[WC] nickel oxide (NiO) (R-3m), +2.4% (11-20) biaxial strain, out-of-plane dimension fixed: magnetic moment per atom = 0.00 μB per atom
[DFT-PBE] CrB-type CaSi: cell length a = 4.536 Å, unit-cell edge length b = 10.77 Å, cell length c = 3.900 Å, ρ_calc = 2.377 g cm⁻³, average nearest-neighbor distance ⟨dNN⟩ = 2.768 Å, minimum Ca–neighbor distance d_min = 3.086 Å; vs expt.: a = 4.59, b = 10.795, c = 3.91 Å (diffraction, on the paper's own axes), density 2.39 g/cm³
[DFT-PBEsol] HfTaTiSi6 (P2): density of states within about 0.2 eV of the Fermi energy = 0.282 states/eV per atom
[r2SCAN+D3(BJ)] calomel (HgCl), in the HgBr lattice (remark: without LO-TO splitting): highest optical phonon frequency at Γ = 263 1/cm; vs expt.: unstrained HgCl (I4/mmm): highest zone-centre phonon 279 cm⁻¹ (Raman and infrared spectroscopy)
[DFT-r2SCAN] Cu2O (Pn-3m), +2.4% biaxial strain in the (001) plane: me* = 0.91 m_e; vs expt.: unstrained Cu2O (Pn-3m): electron mass 1 m_e
[PET-OMAD-S (machine-learned potential)] TaNbW2 (F-43m), at 12 GPa: lowest zone-center optical phonon frequency (negative if imaginary) = 160.9 1/cm
[optB88-vdW] Nb2TeSe (P3m1): calculated band gap = 0.00 eV
[DFT-r2SCAN] scandium bismuth aluminum oxide (ScBi2AlO6) (Imm2) (remark: doubtful: it includes the strain energy of another functional's geometry): enthalpy of formation = -2.33 eV/atom
[MACE-MPA-0 (machine-learned potential)] T-CuLa2O4 (I4/mmm): volume = 13.7 Å³/atom; vs expt.: CuLa2O4 (Cmce): volume 13.58 Å³/atom (diffraction)
[PET-OMAD-S (machine-learned potential)] SiP2O7 (P6_3/m), biaxially strained by +2% in the (0001) plane: E_strain = 4.166 meV per atom, half-trace of the in-plane stress tensor (compression negative) = 2.772 GPa
[DFT-PBEsol] antifluorite Rb2Se (Fm-3m): lowest zone-center optical phonon frequency (negative if imaginary) = 77.78 1/cm, relative permittivity εr (electronic contribution, averaged over directions) = 3.408, n∞ (orientational average) = 1.846, optical anisotropy Δn (ne − no) = 0.000
[PET-OMAD-S+D3(BJ) (machine-learned potential)] Y2GaAl3N6 (P3m1): enthalpy of formation = -1.27 eV/atom
[DFT-PBEsol] hcp Au (P6_3/mmc) (remark: doubtful): average nearest-neighbor distance ⟨dNN⟩ = 2.859 Å, Au-site bond length averaged over the 12 nearest neighbours = 2.886 Å
[DFT-PBEsol] tantalum vanadium oxide (Ta3VO10) (Pm), at a pressure of 10 GPa: volume = 12.8 Å³/atom
[mBJ] ordered Ge0.25Si0.75O2 (Immm), +2.25% (001) biaxial strain, out-of-plane dimension fixed: calculated band gap = 4.95 eV
[DFT-HSE06] LaBO3 (Pnma), at 3 GPa: calculated minimum vertical band gap = 6.912 eV
[PET-MAD-S 1.6 (machine-learned potential)] intermetallic Li2RuAl (F-43m): lowest zone-center optical phonon frequency (negative if imaginary) = 237.0 1/cm
[DFT-PBEsol] strontium hafnium tin oxide (Sr2HfSnO6) (P4/mmm), at a pressure of 6 GPa: cell length a = 5.697 Å, cell length c = 4.053 Å, ρ_calc = 7.176 g cm⁻³, average nearest-neighbor distance ⟨dNN⟩ = 2.181 Å, Sn-site bond length averaged over the 6 nearest neighbours = 2.014 Å
[DFT-PBE] intermetallic Mn2FePd9 (P4/mmm): ρ_calc = 10.40 g cm⁻³, average nearest-neighbor distance ⟨dNN⟩ = 2.751 Å, cell length a = 3.910 Å, cell length c = 11.74 Å, Pd-site bond length averaged over the 12 nearest neighbours = 2.765 Å
[DFT-PBEsol] TaSbO5 (Pmc2_1): hole eff. mass (directional harmonic avg.) = 1.967 m_e, G_VRH = 68.91 GPa, Hill Young's modulus EH = 181.2 GPa, Poisson's ratio (Voigt–Reuss–Hill average) = 0.315, polycrystalline longitudinal sound velocity = 6.197 km/s
[DFT-PBE] ZnTe (F-43m), -3% biaxial strain in the (110) plane (remark: without LO-TO splitting): highest optical phonon frequency at Γ = 184 1/cm; vs expt.: unstrained ZnTe (F-43m): highest zone-centre phonon 176.8 cm⁻¹ (inelastic neutron scattering at room temperature)
[DFT-PBE] intermetallic NbMoAl10 (R-3), -1% uniaxial strain parallel to [0001]: calculated band gap = 0.00 eV
[PET-OMat-S+D3(BJ) (machine-learned potential)] orthorhombic SiSe2, biaxially strained by +1.5% in the (100) plane: volume = 27.7 Å³/atom; vs expt.: unstrained SiSe2 (Ibam): volume 28.25 Å³/atom (diffraction)
[DFT-r2SCAN] ordered K0.5Na0.5HS (Pm), -1.5% (001) biaxial strain, out-of-plane dimension fixed: static k value = 10.0